When monoclinic ZrWO$_{5}$ (C2, No. 5) (C2 configuration) is calculated with PBE, the formation energy per atom is -2.65 eV atom⁻¹. We ran MACE-MPA-0 (machine-learned potential) on cubic TiTaIr$_{4}$ (F$\bar{4}$3m, No. 216) and found that its arithmetic mean of the Voigt and Reuss shear moduli is 93.91 GPa, its Young's modulus (Voigt–Reuss–Hill average) is 252.7 GPa, its single-crystal elastic constant C11 is 367.7 GPa, its single-crystal elastic constant C12 is 224.2 GPa and its single-crystal elastic constant C44 is 112.5 GPa. We ran LDA on cubic LiLu$_{2}$Pt (Fm$\bar{3}$m, No. 225) and found that its density of states N(E) averaged over approximately E$_{F}$ ± 0.2 eV is 0.706 states/eV per atom and its average Fermi velocity is 3.156 10⁵ m/s. We ran MACE-MPA-0 (machine-learned potential) on monoclinic Al$_{2}$GeSiO$_{7}$ (Cm, No. 8) and found that its lowest zone-centre optic mode frequency (negative when imaginary) is 43.77 1/cm. When tetragonal ReRh (P4/mmm, No. 123) (uniaxial strain ∥ [110]: +1%) is calculated with LDA, the computed energy band gap is 0.00 eV. When rhombohedral Ge$_{2}$Si$_{3}$C$_{3}$Sn$_{2}$ (R3m, No. 160) (-1% isotropic strain within the (0001) plane) is calculated with PET-OMat-S (machine-learned potential), the average volume per atom is 16.8 A^3/atom. When monoclinic MnCoNi$_{6}$ (C2/m, No. 12) (-0.5% isotropic strain within the (001) plane) is calculated with MACE-MPA-0 (machine-learned potential), the E(ε) − E(0) is 0.555 meV atom⁻¹ and the direction-averaged in-plane stress σ$_{ip}$ (positive for tension) is -1.595 GPa. We ran PBEsol on rhombohedral ordered GaP$_{0.5}$As$_{0.5}$ (R3m, No. 160) (fixed In$_{2}$PAs cell) (remark: without LO-TO splitting) and found that its highest phonon wavenumber at q = 0 (without LO–TO splitting) is 267 1/cm. We ran PBE on rhombohedral LiWO$_{3}$ (R$\bar{3}$c, No. 167) and found that its average volume per atom is 10.7 A^3/atom. We ran PBE on HgZn4Se4Te (Imm2) (+2.4% biaxial strain in the (001) plane) and found that its computed E$_{g}$^dir is 0.394 eV. When SnGe2CO8 (Cmm2) is calculated with PBEsol (remark: doubtful), the hole effective mass m$_{h}$* harmonically averaged over directions is 2.465 m_0. When trigonal CdIn$_{2}$GeO$_{4}$ (P$\bar{3}$m1, No. 164) is calculated with LDA, the density of states at the Fermi level is 0.283 states/eV per atom. We ran PBE on monoclinic CdCrTe$_{2}$ (Cm, No. 8) (remark: not the ground state) and found that its density of states N(E) averaged over approximately E$_{F}$ ± 0.4 eV is 0.581 states/eV per atom and its highest spin magnetic moment among all atomic sites is 4.181 Bohr magnetons. We ran PET-OMAD-S (machine-learned potential) on monoclinic In$_{5}$AlP$_{4}$As$_{2}$ (Cm, No. 8) and found that its lowest zone-centre optic mode frequency (negative when imaginary) is 49.08 1/cm. When orthorhombic WCr$_{2}$B$_{3}$ (Cmcm, No. 63) is calculated with PBE+rVV10L (remark: doubtful: it includes the strain energy of another functional's geometry), the formation energy per atom is -0.47 eV atom⁻¹. When triclinic BiMn$_{6}$CoO$_{12}$ (P1, No. 1) is calculated with PBE+U, the highest spin magnetic moment among all atomic sites is 4.020 Bohr magnetons. When orthorhombic ZrTa$_{3}$Si$_{2}$ (Pmc2$_{1}$, No. 26) (+3% isotropic strain within the (001) plane) is calculated with PBE, the density of states N(E) averaged over approximately E$_{F}$ ± 0.4 eV is 0.606 states/eV per atom, the E(ε) − E(0) is 29.90 meV atom⁻¹ and the direction-averaged in-plane stress σ$_{ip}$ (positive for tension) is 8.862 GPa. When Sc2GaN3 (P-3m1) is calculated with GW (G0W0 from PBE), the computed energy band gap is 1.74 eV. We ran PBEsol on tetragonal ordered Cd$_{0.5}$Zn$_{0.5}$Te (P$\bar{4}$m2, No. 115) (-2.4% isotropic strain within the (110) plane) and found that its a is 4.439 Å, its cell length c is 6.163 Å, its D$_{calc}$ is 5.929 g cm⁻³, its ⟨d$_{NN}$⟩ is 2.668 Å, its d$_{min}$(Cd–first shell) is 2.775 Å and its longest Cd bond length in the first coordination shell is 2.775 Å. When tetragonal AgO (P4$_{2}$/mmc, No. 131) (+1.5% isotropic strain within the (001) plane) is calculated with PBEsol, the perpendicular strain ε$_{⊥}$ along the (001) normal is -1.531 %. We ran PBEsol on tetragonal SnGe$_{2}$S$_{3}$ (I4/mmm, No. 139) (fixed SnGe$_{2}$Se$_{3}$ cell) and found that its ⟨d$_{NN}$⟩ is 2.642 Å and its ⟨d⟩ from the S site to its 6 NNs is 2.853 Å. We ran PBEsol on tetragonal AgInTe$_{2}$ (P4/mmm, No. 123) and found that its formation energy per atom is -0.15 eV atom⁻¹. Experiment gives AgInTe2 (I-42d) a formation enthalpy of -115 kJ/mol (at 298 K, by electromotive force measurements). When orthorhombic ScVGe$_{4}$ (F222, No. 22) is calculated with WC, the computed energy band gap is 0.00 eV. When HfNbSi2O8 (P2) (-2.4% uniaxial strain along [100]) is calculated with PBEsol (remark: doubtful: the average over energy may be far from the value at the Fermi level itself, and can even change the other way), the density of states N(E) averaged over approximately E$_{F}$ ± 0.4 eV is 0.306 states/eV per atom.